First-principles data

Formula, Symmetry, expt., Theory, Remark, Result
Fe2Mo3O8, P63mc, "ordered moment = 4.61 μB (hexagonal polar, for Fe, 1.7 K, neutron powder diffraction)", DFT-LDA, -, Fe spin moment 3.10 μB; Mo spin moment 0.05 μB
hexagonal Fe2P, "P-62m, hexagonal", "ordered moment = 0.92 μB (single crystal, for Fe, 77 K, polarized neutron diffraction at liquid-nitrogen temperature)", HSEsol, -, Fe spin moment 2.98 μB
orthorhombic Ba2BiFeS5, "Pnma, orthorhombic", "ordered moment = 3.78 μB (orthorhombic Pnma, for Fe, neutron powder diffraction)", PBE+D3, -, Fe spin moment 3.20 μB
tetragonal Fe2B, I4/mcm, "ordered moment = 1.9 μB (tetragonal CuAl2-type, for Fe)", GGA-PBE, -, Fe spin moment 1.88 μB
D03 Fe3Ga, -, "ordered moment = 2.18 μB (for Fe, 298 K, site D)", revTPSS, -, Fe spin moment 2.40 μB
inverse spinel MgFe2O4, "Imma, orthorhombic", "MgFe2O4 (spinel, Fd-3m): ordered moment = 2.48 μB (for Fe, Fe3+ on octahedral B site, 14 mol% Mg on A sites, neutron diffraction)", GGA-PBEsol, -, Fe spin moment 3.23 μB
monoclinic Fe4Al13, -, -, AM05, -, Fe spin moment 0.00 μB
orthorhombic LuFeO3, Pnma, "LuFeO3 (P63cm): ordered moment = 2.84 μB (for Fe, at 6 K, by neutron diffraction, on a bulk sol-gel sample)", optB86b-vdW, -, Fe spin moment 3.50 μB
rutile FeF2, -, "ordered moment = 4.05 μB (rutile, powder, for Fe, neutron diffraction)", GGA-PBEsol, -, Fe spin moment 3.33 μB
B20 FeGe, -, ordered moment = 1 μB (for Fe), revPBE, -, Fe spin moment 1.20 μB
spinel ZnFe2O4, Fd-3m, "ordered moment = 4 μB (spinel, for Fe, extrapolated to 0 K)", r2SCAN+D4, -, Fe spin moment 3.91 μB; O spin moment 0.10 μB
naquite (FeSi), -, -, optB86b-vdW, -, Fe spin moment 0.00 μB
orthorhombic FeSi2, -, -, r2SCAN+D4, -, Fe spin moment 0.00 μB
L10 FePt, -, "ordered moment = 2.8 μB (for Fe, by neutron diffraction, on a bulk sample)", LAK, -, Fe spin moment 3.42 μB; Pt spin moment 0.51 μB
CaFeSi2O6 hedenbergite, -, -, AM05, -, Fe spin moment 3.38 μB
magnetite (Fe3O4), Fd-3m, "ordered moment = 3.82 μB (single crystal, for Fe, 298 K, A (tetrahedral) site, 1.2% Ti, room temperature uncertain)", LAK, -, Fe spin moment 3.72 μB
siderite (FeCO3), R-3c, "ordered moment = 5 μB (calcite type, for Fe, neutron diffraction)", r2SCAN+rVV10, -, Fe spin moment 3.42 μB
Pb4FeSb6S14, P21/c, -, r2SCAN+D3, D3 may have made this false, Fe spin moment 3.35 μB
delafossite CuFeO2, R-3m, "ordered moment = 4.4 μB (for Fe, by neutron diffraction)", revTPSS, -, Fe spin moment 3.68 μB
orthorhombic FeTe2, -, -, r2SCAN-L, -, Fe spin moment 0.00 μB
BaFe2Se3, Pnma, "ordered moment = 2.8 μB (orthorhombic Pnma, powder, for Fe, neutron scattering)", r2SCAN+rVV10, -, Fe spin moment 3.18 μB
chalcopyrite AgFeSe2, I-42d, -, HSE06+D3, -, Fe spin moment 3.68 μB
marcasite-type FeSe2, -, -, vdW-DF-cx, -, Fe spin moment 0.00 μB
Fe2VSn, Fm-3m, -, DFT-LDA, -, Fe spin moment 0.95 μB; V spin moment 0.00 μB
lawrencite (FeCl2), -, "ordered moment = 4.4 μB (hexagonal, for Fe, neutron diffraction)", revPBE, it relaxed far from the starting structure, Fe spin moment 3.52 μB
orthoferrite TbFeO3, -, "ordered moment = 4.8 μB (for Fe, 1.5 K, neutron diffraction)", GGA-PBEsol, 4f moments left out, Fe spin moment 3.43 μB
orthorhombic FeSiO3, "Pbca, orthorhombic", -, GGA-PBEsol, it relaxed far from the starting structure, Fe spin moment 3.35 μB
LuFe2O4, R-3m, -, PBE+U, -, Fe spin moment 3.68 μB
trigonal FeBr2, "P-3m1, trigonal", "ordered moment = 4.4 μB (CdI2-type, for Fe)", r2SCAN+D3, D3 may have made this false, Fe spin moment 3.54 μB
orthorhombic PbFeO(BO3), "Pnma, orthorhombic", -, AM05, -, Fe spin moment 3.40 μB
α-Fe2O3, R-3c, "ordered moment = 5 μB (α, corundum, for Fe, approximate, neutron diffraction)", HSEsol, -, Fe spin moment 3.89 μB
tetragonal Fe2As, "P4/nmm, tetragonal", "ordered moment = 1.28 μB (for Fe, neutron diffraction)", HSEsol, -, Fe spin moment 3.05 μB